Calculated properties

VFe (P4/nmm)
functional: AM05
net spin moment: 0.73 Bohr magnetons per atom
experiment: VFe (Pm-3m): net moment = 0.41 μB/atom (roughly)